Simulation summary

A random alloy of Fe0.5Cr1.5O3 (space group R-3c) was studied in r2SCAN+U, where its volume equals 10 Å³/atom.
Within r²SCAN, a configurationally random alloy of FeSi0.5Rh0.5 (space group Pm-3m, cubic) (remark: The cell didn't keep the structure that is given, since its atoms moved up to 1.6 Å from their sites and it was strained by 10%, so its values are those of a distorted form) is found to have a volume of 13 Å³/atom.
Within r2SCAN+U, a configurationally random alloy of Ni0.7Mg0.3Au2F8 (space group P21/c, monoclinic) is found to have a volume of 14 Å³/atom.
Within r²SCAN, a configurationally random alloy of Cu2Hg0.75Mn0.25GeS4 (space group Pmn21, orthorhombic) is found to have a volume of 20 Å³/atom.
Within r²SCAN, orthorhombic perovskite SrZrO3 (space group Pnma, orthorhombic) is found to have a volume of 14 Å³/atom. Experimentally, it has a volume of 13.79 Å³/atom (diffraction).
A random alloy of Sr0.969Ru0.031O (space group Fm-3m) was studied in r²SCAN, where its volume equals 17 Å³/atom.
Within r2SCAN+rVV10, Ca2AlO3Br (space group P4/nmm, tetragonal) is found to have a volume of 15 Å³/atom.
A configurationally random alloy of Ti3Si0.5Ge0.5C2 (space group P63/mmc, hexagonal) was studied in r²SCAN, where its volume equals 12 Å³/atom.
Within r²SCAN, a configurationally random alloy of Zr0.875Cr0.125O2 (space group P21/c, monoclinic) is found to have a volume of 11 Å³/atom.
Pd6Pt3Sn (space group P21/m, monoclinic) was studied in r²SCAN, where its volume equals 15 Å³/atom.
A random alloy of Zn0.5Mn0.5S (space group F-43m) was studied in r²SCAN, where its volume equals 20 Å³/atom.
Ga2Sn3Cl8 (space group C2/m, monoclinic) was studied in r2SCAN+rVV10, where its volume equals 30 Å³/atom.
Within r²SCAN, Ti3MnFe2 (space group P4/mmm) is found to have a volume of 13 Å³/atom.
Zr8Co2N (space group C2/m, monoclinic) was studied in r²SCAN, where its volume equals 19 Å³/atom.
Sr2Cu6P5 (space group I4/mmm, tetragonal) was studied in r²SCAN, where its volume equals 16 Å³/atom. In experiments on Sr2Cu6P5 (I4/mmm), the volume is 16.06 Å³/atom (293 K, diffraction).
Within r²SCAN, Ti4Mn2N (space group Fd-3m, cubic) is found to have a volume of 14 Å³/atom.
Within r²SCAN, a configurationally random alloy of Ta0.75Nb2.25B2 (space group P4/mbm, tetragonal) is found to have a volume of 13 Å³/atom.
Within r²SCAN, Sr2ZnO3 (space group Pnma, orthorhombic) is found to have a volume of 15 Å³/atom.
A configurationally random alloy of (V0.375Al0.625)2O3 (space group C2/c, monoclinic) was studied in r2SCAN+U, where its volume equals 9 Å³/atom.
A random alloy of SnS0.625Se0.375 (space group Pnma) was studied in r2SCAN+rVV10, where its volume equals 26 Å³/atom.
Ca6MoO8 (space group I4/mmm, tetragonal) was studied in r2SCAN+U, where its volume equals 14 Å³/atom.
Within r²SCAN, podlesnoite (BaCa2(CO3)2F2) is found to have a volume of 13 Å³/atom. Measurements on BaCa2(CO3)2F2 (Cmcm) find a volume of 13.27 Å³/atom (diffraction).
A configurationally random alloy of GdTi0.25Al0.75O3 (space group Pnma, orthorhombic) was studied in r2SCAN+U, where its volume equals 11 Å³/atom.
BiInSeS2 (space group P21/m, monoclinic) was studied in r2SCAN+rVV10, where its volume equals 27 Å³/atom.